EAM (force field) predicts that TaAu₅ (C2/m, No. 12) ((001) biaxial strain, ε = +3%) (remark: doubtful: it relaxed to a cell whose proportions differ from the given one's by over 8%) has an average volume per atom of 18 Å^3/atom.
r2SCAN+D4 gives Sr3CuAg2As3 (R32) (at 6 GPa) an average volume per atom of 22 Å^3/atom.
PBEsol predicts that MnRuBi₄ (P2/m, No. 10) (remark: not the ground state) has an average volume per atom of 24 Å^3/atom.
Experimentally, YPd2Sn (Fm-3m) at ambient pressure has a volume of 18.81 Å³/atom (diffraction). HSE06 predicts that Heusler YPd₂Sn (at 10 GPa) has an average volume per atom of 18 Å^3/atom.
rVV10 gives ordered SnS₀.₅Te₀.₅Se (Cm, No. 8) an average volume per atom of 34 Å^3/atom.
r2SCAN gives Ga₃BNAs₃ (Cm, No. 8) an average volume per atom of 18 Å^3/atom.
HSE06 gives RbNa₂Bi (Fm-3m, No. 225) (remark: doubtful: two programs disagree under PBEsol) an average volume per atom of 32 Å^3/atom.
r2SCAN+D3(BJ) gives BeTe (beryllium telluride) (P-3m1, No. 164) an average volume per atom of 23 Å^3/atom.
optB86b-vdW predicts that BaPdRhGe₂ (I-4m2, No. 119) (remark: doubtful: it relaxed to a cell whose proportions differ from the given one's by over 8%) has an average volume per atom of 21 Å^3/atom.
MACE-MPA-0 (machine-learned potential) predicts that Au₃InSb (P-6m2, No. 187) has an average volume per atom of 23 Å^3/atom.
rVV10 predicts that Mg₃IrGa₃Ge₂ (P-62m, No. 189) has an average volume per atom of 19 Å^3/atom.
SevenNet-0+D3(BJ) (machine-learned potential) predicts that BiSbV2O8 (P2) has an average volume per atom of 15 Å^3/atom.
SCAN gives TaHfInC (P-3m1, No. 164) an average volume per atom of 16 Å^3/atom.
r2SCAN predicts that ordered LaMo₀.₅W₀.₅N₃ (Pm, No. 6) has an average volume per atom of 13 Å^3/atom.
MACE-MPA-0 (machine-learned potential) predicts that MgCu₂Al₃ (P4/mmm, No. 123) (remark: doubtful: it relaxed to a cell whose proportions differ from the given one's by over 8%) has an average volume per atom of 15 Å^3/atom.
r2SCAN gives Li₂Mg₂TlGaO₆ (C2, No. 5) an average volume per atom of 10 Å^3/atom.